First-principles data

According to PBE, BiNiO3 (R3c, rhombohedral) (+1.6% biaxial strain in the (0001) plane) has a density of electronic states g(E) within roughly 0.2 eV on either side of the Fermi level of 0.526 states/eV per atom, a strain energy of 4.749 meV per atom and a half-trace of the in-plane stress tensor (compression negative) of 4.147 GPa.

At the PBE level, K2Sn2AsSb (P3m1, trigonal) (-1% uniaxial strain along [1-100]) shows a cell length a of 4.301 angstrom, a c of 13.09 angstrom, a crystal density of 4.031 g/cm3, an average nearest-neighbor distance ⟨d_NN⟩ of 3.050 angstrom, a minimum distance from Sn to its nearest neighbors of 2.795 angstrom and a d_max from Sn to its first coordination shell of 2.902 angstrom.

In experiments on FeO (Fm-3m), the ordered moment is 4.03 μB (for Fe, for the composition Fe₀.₉₉O, at 8 K, by neutron diffraction, on a powder). At the PBE level, B8 FeO (+4.5% uniaxial strain along [11-20]) shows a density of electronic states g(E) within roughly 0.2 eV on either side of the Fermi level of 0.821 states/eV per atom, a mean Fermi velocity ⟨v_F⟩ of 1.928 10⁵ m/s, a maximum atom-resolved spin moment of 3.193 Bohr magnetons, a strain energy of 6.783 meV per atom and an axial stress under uniaxial loading (tensile positive) of 5.299 GPa.

According to r²SCAN, Ta3BiN4O4 (Cm) has a crystal density of 8.492 g/cm3, an average nearest-neighbor distance ⟨d_NN⟩ of 1.966 angstrom, a cell length a of 13.23 angstrom, a b lattice parameter of 3.918 angstrom, a c of 6.878 angstrom and an angle β between the conventional lattice vectors a and c of 107.0 degrees.